Formula	Space group	System	Functional	Remark	Result	expt.
N5V2W3	P-6m2, no. 187	-	hybrid DFT (HSE06)	-	computed bandgap 0.00 eV	-
Hf2CuB2	Cmmm	-	DFT (r2SCAN)	-	atomic volume 12.7 Å3/atom	-
AuTiZn	P6_3/mmc, no. 194	-	DFT (r2SCAN)	-	electronic DOS in a window of about ±0.2 eV centered on the Fermi energy 0.570 states/eV per atom; direction-averaged Drude plasma frequency 3.970 eV; ħω_p,ab 3.108 eV; c-axis Drude plasma frequency 5.288 eV; (ρλ)_avg over directions 13.98 10⁻¹⁶ Ω m²; ab-plane ρ × λ 21.47 10⁻¹⁶ Ω m²	-
Nb2O8SnSr	C2/m, no. 12	-	DFT (PBEsol)	-	electron effective mass m* 2.98 mₑ	-
L12 Fe3Ga	Pm-3m, no. 221	(001) in-plane biaxial strain of +1%	PET-OMat-S (machine-learned potential)	-	strain energy per atom 0.748 meV per atom; average in-plane stress (tensile positive) 0.883 GPa	-
CdLiRbTe2	I-4m2, no. 119	-	revM11	-	computed E_g (direct) 6.209 eV	-
CoCr2Mo	Fm-3m, no. 225	-	DFT (r2SCAN)	doubtful	enthalpy of formation 0.26 eV/atom	-
Ca2PtSe	R-3m, no. 166	-	PET-OMat-S+D3(BJ) (machine-learned potential)	-	shear modulus (VRH average) 29.23 GPa; Young's modulus (Voigt–Reuss–Hill average) 73.92 GPa; elastic constant C11 88.65 GPa; elastic constant C12 29.89 GPa; elastic constant C13 36.32 GPa; elastic constant C33 88.76 GPa	-
Ag2CdSiSSe3	Cm	+2% biaxial strain in the (001) plane	HSE12	-	lowest optical phonon frequency at Γ (imaginary shown as negative) 37.65 cm⁻¹	-
TaNbCo6Al4	I4/mmm	-0.75% biaxial strain in the (001) plane	HSEsol	-	computed bandgap 0.00 eV	-
Nb4Rh	I4/m, no. 87	-	hybrid DFT (HSE06)	-	lowest optical phonon frequency at Γ (imaginary shown as negative) 129.7 cm⁻¹	-
LiNaSe	F-43m, no. 216	-	PET-OMat-S (machine-learned potential)	-	shear modulus (VRH average) 10.11 GPa; Young's modulus (Voigt–Reuss–Hill average) 26.99 GPa; elastic constant C11 49.83 GPa; elastic constant C12 16.12 GPa; elastic constant C44 7.08 GPa; polycrystalline Poisson's ratio ν (Hill average) 0.336	-
LaAg2Al3	P6/mmm	-	PET-OMAD-S (machine-learned potential)	-	atomic volume 19.4 Å3/atom	-
Sc3PS2	Immm	-	SevenNet-l3i5 (machine-learned potential)	-	bulk modulus 109 GPa	-
AlIn2Sc3	P4/mmm, no. 123	-	DFT (PBEsol)	-	atomic volume 20.7 Å3/atom	-
CoIn2Sc3	P4/mmm, no. 123	(110) in-plane biaxial strain of -2.4%	PET-OMat-S (machine-learned potential)	-	strain energy per atom 11.71 meV per atom; average in-plane stress (tensile positive) -4.106 GPa	-
CMn3Zn	Pm-3m, no. 221	-	MS-B86bl	-	net magnetization 1.90 μB/atom	saturation moment per atom 0.942 μB (cubic perovskite, ferromagnetic cubic phase, extrapolated from 231 K)
Ca4PCl5	C2/m	+2% uniaxial strain along [100]	DFT (r2SCAN)	-	a 17.85 Å; unit-cell parameter b 4.091 Å; lattice constant c 7.977 Å; crystallographic density D_x 2.197 g/cm³; mean nearest-neighbour distance 2.792 Å; shortest center-to-vertex distance in the Ca coordination polyhedron 2.729 Å	-
tetragonal SrC2	I4/mmm	-2.4% biaxial strain in the (110) plane	hybrid DFT (HSE06)	-	computed bandgap 2.87 eV	-
NaLaScNbO6	R3	-	hybrid DFT (HSE06)	-	bulk modulus 98 GPa	-
CdSSe5Zn5	Cm, no. 8	+1.2% shear, axes [001] and [010]	DFT (r2SCAN)	without LO-TO splitting	highest-frequency Γ mode without LO–TO splitting 307 cm⁻¹	-
CuMgNiSn	F-43m, no. 216	-	rev-vdW-DF2	-	electronic DOS in a window of about ±0.2 eV centered on the Fermi energy 0.297 states/eV per atom; mean Fermi velocity ⟨v_F⟩ 9.051 10⁵ m/s	-
BiLaNa2S3Te	Pm, no. 6	-	DFT (r2SCAN)	-	static k value 26.9	-
CaZr2Pd2	I4/mmm	-	hybrid DFT (HSE06)	-	elastic constant C33 99.03 GPa; elastic constant C44 26.41 GPa; polycrystalline Poisson's ratio ν (Hill average) 0.345; polycrystalline longitudinal sound velocity 4.552 km s⁻¹; aggregate shear-wave velocity V_S 2.216 km s⁻¹; θ_D from the mean sound velocity 259.9 K	-
Na2AsPS4	P1	+2% uniaxial strain along [001]	DFT (PBEsol)	without LO-TO splitting	highest-frequency Γ mode without LO–TO splitting 500 cm⁻¹	-
chalcopyrite CdGeP2	-	-	hybrid DFT (HSE06)	-	a 5.762 Å; lattice constant c 10.84 Å; crystallographic density D_x 4.558 g/cm³; mean nearest-neighbour distance 2.394 Å; shortest center-to-vertex distance in the Cd coordination polyhedron 2.567 Å; maximum first-shell bond length around cadmium 2.567 Å	a = 5.738, c = 10.765 Å (chalcopyrite, single crystal, X-ray diffraction), density 4.48 g/cm³ (chalcopyrite)
BaCaNi	P2_1/m, no. 11	-	HISS	without LO-TO splitting	highest-frequency Γ mode without LO–TO splitting 178 cm⁻¹	-
AsBaFMg	P4/nmm, no. 129	-	DSH	-	computed bandgap 2.66 eV	-
kesterite-type Cu2Se4SnZn	-	6 GPa	DFT (r2SCAN)	-	a 5.553 Å; lattice constant c 11.09 Å; crystallographic density D_x 6.087 g/cm³; mean nearest-neighbour distance 2.376 Å; shortest center-to-vertex distance in the Sn coordination polyhedron 2.533 Å; maximum first-shell bond length around tin 2.533 Å	Cu2Se4SnZn (I-4) at ambient pressure: a = 5.685, c = 11.329 Å; Cu2Se4SnZn (tetragonal, I-4) at ambient pressure: density 5.62 g/cm³ (experimental)
B2F2O2PbS	Cm, no. 8	-	rVV10	-	shear modulus (VRH average) 27.75 GPa; Young's modulus (Voigt–Reuss–Hill average) 70.22 GPa; highest Gamma-point phonon wavenumber of the calculated cell 1001 cm⁻¹; polycrystalline Poisson's ratio ν (Hill average) 0.265	-
H2ILa	P-3m1, no. 164	-	vdW-DF3-opt2	without LO-TO splitting	highest-frequency Γ mode without LO–TO splitting 1048 cm⁻¹	-
Mo4NbZr	F-43m, no. 216	-	hybrid DFT (HSE06)	-	bulk modulus 227 GPa	-